C<sub>4</sub>H<sub>5</sub>N<sub>3</sub>O<sub>5</sub> (space group No. 2) by r2SCAN+D3(BJ) => lattice parameter a 6.184 Å, unit-cell parameter b 6.842 Å, unit-cell parameter c 8.132 Å, density 1.827 g cm⁻³, mean NN distance 1.137 Å; vs experiment: a = 6.302, b = 6.923, c = 8.233 Å (single crystal, 170 K, single-crystal X-ray diffraction, on the paper's own axes)
MgPb<sub>3</sub>S<sub>2</sub>SeTe (space group No. 107) by r2SCAN => lattice parameter a 6.005 Å, unit-cell parameter c 25.00 Å, density 6.755 g cm⁻³, mean NN distance 2.779 Å
brownmillerite Sr<sub>2</sub>In<sub>2</sub>O<sub>5</sub> by r2SCAN => lattice parameter a 15.89 Å, unit-cell parameter b 6.079 Å, unit-cell parameter c 5.847 Å, density 5.702 g cm⁻³, mean NN distance 2.169 Å; vs experiment: a = 15.84, b = 6.049, c = 5.81 Å (diffraction, on the paper's own axes)
LaRu<sub>2</sub>GeSi (space group No. 107), +1.5% biaxial strain in the (001) plane by r2SCAN => lattice parameter a 4.330 Å, unit-cell parameter c 9.941 Å, density 7.873 g cm⁻³, mean NN distance 2.578 Å, shortest Ru–X distance (X in the first shell) 2.388 Å, longest Ru bond length in the first coordination shell 2.464 Å
In<sub>2</sub>Si<sub>2</sub>O<sub>7</sub> (space group No. 227) by HSE06 => lattice parameter a 9.416 Å, density 6.330 g cm⁻³, mean NN distance 1.861 Å, shortest In–X distance (X in the first shell) 2.039 Å, longest In bond length in the first coordination shell 2.039 Å; vs experiment: a = 9.413 Å (powder, X-ray diffraction); In2Si2O7 (C2/m): density 5112 kg/m³
CH3Cl (space group Cmc21) by HSE06+D3 => lattice parameter a 6.383 Å, unit-cell parameter b 5.081 Å, unit-cell parameter c 7.552 Å, density 1.369 g cm⁻³, mean NN distance 1.224 Å
SrSbS4 (space group P-1), -1.5% biaxial strain in the (001) plane by r2SCAN => lattice parameter a 5.482 Å, unit-cell parameter b 6.882 Å, unit-cell parameter c 8.520 Å, density 3.675 g cm⁻³, mean NN distance 2.422 Å, shortest S–X distance (X in the first shell) 2.076 Å
WTi3O8 (space group Immm), +1.2% biaxial strain in the (001) plane by r2SCAN => lattice parameter a 6.020 Å, unit-cell parameter b 6.616 Å, unit-cell parameter c 6.590 Å, density 5.763 g cm⁻³, mean NN distance 1.976 Å, shortest W–X distance (X in the first shell) 1.988 Å
C<sub>8</sub>H<sub>4</sub>N<sub>2</sub> (space group No. 14) by HSE06+D3 => lattice parameter a 3.917 Å, unit-cell parameter b 6.958 Å, unit-cell parameter c 11.87 Å, density 1.333 g cm⁻³, mean NN distance 1.147 Å, ∠(a, c) of the conventional cell 99.37 degrees; vs experiment: a = 3.868, b = 7.08, c = 12.127 Å (single crystal, 293 K, single-crystal diffraction, on the paper's own axes)
α-MoB2 (space group P6/mmm), -1.5% biaxial strain in the (11-20) plane by r2SCAN => lattice parameter a 2.990 Å, unit-cell parameter c 3.275 Å, density 7.610 g cm⁻³, mean NN distance 1.937 Å, shortest Mo–X distance (X in the first shell) 2.370 Å, longest Mo bond length in the first coordination shell 2.396 Å; vs experiment: unstrained MoB2 (hexagonal, P6/mmm): a = 3, c = 3.1 Å, density 7.8 g/cm³
C<sub>5</sub>FeO<sub>5</sub> (space group No. 15), at 1.5 GPa by HSE06+D3 => lattice parameter a 11.32 Å, unit-cell parameter b 6.510 Å, unit-cell parameter c 8.924 Å, density 2.085 g cm⁻³, mean NN distance 1.201 Å, shortest C–X distance (X in the first shell) 1.140 Å; vs experiment: C5FeO5 (C2/c): a = 11.71, b = 6.8, c = 9.28 Å (X-ray diffraction, on the paper's own axes)
C<sub>4</sub>H<sub>20</sub>B<sub>4</sub>Cl<sub>2</sub>N<sub>2</sub>O<sub>6</sub> (space group No. 2), at 0.5 GPa by HSE06+D3 => lattice parameter a 5.160 Å, unit-cell parameter b 8.540 Å, density 1.468 g cm⁻³, mean NN distance 1.151 Å, shortest Cl–X distance (X in the first shell) 2.054 Å, longest Cl bond length in the first coordination shell 2.153 Å
CsUTiTe<sub>5</sub> (space group No. 51) by PBEsol => lattice parameter a 6.066 Å, unit-cell parameter b 8.355 Å, unit-cell parameter c 10.08 Å, density 6.872 g cm⁻³, mean NN distance 3.004 Å, shortest Ti–X distance (X in the first shell) 2.775 Å; vs experiment: a = 6.13, b = 8.24, c = 10.363 Å (single crystal, 113 K, single-crystal X-ray diffraction, on the paper's own axes)
Mn<sub>2</sub>Fe<sub>3</sub>Pt<sub>2</sub>Ni (space group No. 25) by PBEsol (remark: not the ground state) => lattice parameter a 3.579 Å, unit-cell parameter b 5.312 Å, unit-cell parameter c 5.279 Å, density 12.02 g cm⁻³, mean NN distance 2.577 Å
ZrCu<sub>3</sub>S<sub>4</sub> (space group No. 215) by r2SCAN => lattice parameter a 5.546 Å, density 3.991 g cm⁻³, mean NN distance 2.397 Å, shortest Cu–X distance (X in the first shell) 2.400 Å, longest Cu bond length in the first coordination shell 2.400 Å
Mg<sub>2</sub>RuH<sub>6</sub> (space group No. 225), +1% uniaxial strain along [111] by HSE06 => lattice parameter a 6.589 Å, density 3.616 g cm⁻³, mean NN distance 1.814 Å, shortest Ru–X distance (X in the first shell) 1.669 Å, longest Ru bond length in the first coordination shell 1.669 Å, ⟨ε<sub>⊥</sub>⟩ -0.218 %
Mg<sub>2</sub>CuAlSe<sub>4</sub> (space group No. 82), at 6 GPa by HSE06 => lattice parameter a 5.619 Å, unit-cell parameter c 11.16 Å, density 4.291 g cm⁻³, mean NN distance 2.388 Å, mean Al-site bond distance (CN = 4) 2.347 Å
CuIn2Bi (space group R3m) by r2SCAN => lattice parameter a 4.384 Å, unit-cell parameter c 17.81 Å, density 8.437 g cm⁻³, mean NN distance 2.740 Å, shortest Bi–X distance (X in the first shell) 2.793 Å, longest Bi bond length in the first coordination shell 3.223 Å
CdS (space group No. 160) by r2SCAN => lattice parameter a 4.166 Å, unit-cell parameter c 50.83 Å, density 4.710 g cm⁻³, mean NN distance 2.547 Å; vs experiment: CdS (phase not stated): density 4.82 g/cm³ (single crystal, hexagonal, class 6mm)
AuAgCl<sub>6</sub> (space group No. 149), at 1 GPa by HSE06 => lattice parameter a 6.147 Å, unit-cell parameter c 5.841 Å, density 4.496 g cm⁻³, mean NN distance 2.377 Å, shortest Ag–X distance (X in the first shell) 2.682 Å, longest Ag bond length in the first coordination shell 2.682 Å
Ga<sub>2</sub>Si<sub>2</sub>O<sub>7</sub> (space group No. 12), -2.4% uniaxial strain along [001] by r2SCAN => lattice parameter a 6.277 Å, unit-cell parameter b 8.187 Å, unit-cell parameter c 4.556 Å, density 4.502 g cm⁻³, mean NN distance 1.673 Å, shortest Si–X distance (X in the first shell) 1.584 Å
TlCoCl3 (space group P63/mmc), spins parallel by PBEsol => lattice parameter a 6.768 Å, unit-cell parameter c 5.679 Å, density 5.450 g cm⁻³, mean NN distance 2.576 Å; vs experiment: TlCoCl3 (P63/mmc): a = 6.907, c = 5.981 Å (X-ray powder photographs)
Pb<sub>4</sub>Sn<sub>2</sub>S<sub>3</sub>Te<sub>3</sub> (space group No. 156) by r2SCAN => lattice parameter a 4.386 Å, unit-cell parameter c 21.47 Å, density 7.174 g cm⁻³, mean NN distance 3.038 Å
C<sub>8</sub>H<sub>8</sub>OS<sub>2</sub> (space group No. 2), +0.5% biaxial strain in the (001) plane by r2SCAN+D3(BJ) => lattice parameter a 6.779 Å, unit-cell parameter b 7.870 Å, unit-cell parameter c 8.073 Å, density 1.565 g cm⁻³, mean NN distance 1.213 Å, shortest C–X distance (X in the first shell) 1.088 Å
Pb6STe5 (space group C2/m), -2% biaxial strain in the (010) plane by r2SCAN => lattice parameter a 23.18 Å, unit-cell parameter b 4.623 Å, unit-cell parameter c 7.731 Å, density 8.136 g cm⁻³, mean NN distance 3.116 Å, shortest S–X distance (X in the first shell) 2.982 Å
Rb<sub>2</sub>CuNiCl<sub>6</sub> (space group No. 164), +1% biaxial strain in the (0001) plane by r2SCAN => lattice parameter a 7.030 Å, unit-cell parameter c 5.888 Å, density 3.334 g cm⁻³, mean NN distance 2.631 Å, shortest Cl–X distance (X in the first shell) 2.407 Å, longest Cl bond length in the first coordination shell 2.428 Å
MnFeIr<sub>2</sub>Co<sub>2</sub>In<sub>2</sub> (space group No. 115), P-4m2 order with 100% unlike pairs by r2SCAN => lattice parameter a 4.353 Å, unit-cell parameter c 6.157 Å, density 12.00 g cm⁻³, mean NN distance 2.655 Å
orthorhombic Bi<sub>2</sub>Se<sub>3</sub> by r2SCAN => lattice parameter a 12.36 Å, unit-cell parameter b 4.136 Å, unit-cell parameter c 11.63 Å, density 7.321 g cm⁻³, mean NN distance 2.769 Å, shortest Se–X distance (X in the first shell) 2.714 Å; vs experiment: a = 11.83, b = 4.09, c = 11.62 Å (diffraction, on the paper's own axes); Bi2Se3 (R-3m): density 7.51 g/cm³ (298 K)
In<sub>4</sub>AlN<sub>4</sub>Sb (space group No. 160), +1% biaxial strain in the (0001) plane by r2SCAN => lattice parameter a 3.414 Å, unit-cell parameter c 52.98 Å, density 6.187 g cm⁻³, mean NN distance 2.154 Å, shortest Al–X distance (X in the first shell) 1.861 Å, longest Al bond length in the first coordination shell 2.037 Å
Ga<sub>2</sub>SiO<sub>5</sub> (space group No. 62), at 9 GPa by r2SCAN => lattice parameter a 7.697 Å, unit-cell parameter b 5.892 Å, unit-cell parameter c 7.562 Å, density 4.794 g cm⁻³, mean NN distance 1.692 Å, shortest Si–X distance (X in the first shell) 1.574 Å
IrAl<sub>2</sub> (space group No. 225), +1% uniaxial strain along [111] by r2SCAN => lattice parameter a 5.857 Å, density 8.140 g cm⁻³, mean NN distance 2.533 Å, shortest Al–X distance (X in the first shell) 2.533 Å, longest Al bond length in the first coordination shell 2.546 Å, ⟨ε<sub>⊥</sub>⟩ -0.348 %
ZrAl3-type Pd<sub>3</sub>In (space group No. 139), +1.5% uniaxial strain along [001] by r2SCAN => lattice parameter a 4.063 Å, unit-cell parameter c 15.59 Å, density 11.20 g cm⁻³, mean NN distance 2.807 Å, shortest In–X distance (X in the first shell) 2.813 Å, longest In bond length in the first coordination shell 2.873 Å